GW (G0W0@r2SCAN) run on Bi7O5F11 (space group C2) finished: computed minimum direct band gap = 6.06 eV, quasiparticle renormalization factor Z at the VBM = 0.78, spectral weight of the quasiparticle peak at the CBM = 0.84, computed E_g^SOC = 5.45 eV, computed direct band gap with SOC = 5.49 eV; vs lab value: band gap = 4.05 eV (UV-vis diffuse reflectance)
DFT (r2SCAN) run on Zn3InGaO6 (space group R3m) finished: average Zn Bader charge = 1.30 e, average In Bader charge = 1.95 e, average Ga Bader charge = 1.97 e, average O Bader charge = -1.30 e
DFT (r2SCAN) run on CuAlSeS (space group Cc) finished: density of states effective mass for electrons = 0.20 m_0, N_C (300 K) = 2.2e+18 cm^-3, energy separation between the two lowest conduction bands = 0.19 eV, hole mass = 0.92 m_0, hole DOS effective mass = 1.1 m_0, hole effective density of states (Nv) at 300 K = 2.9e+19 cm^-3
DFT (r2SCAN) run on Mg2PdAg (space group P4/mmm) finished: incompressibility = 83 GPa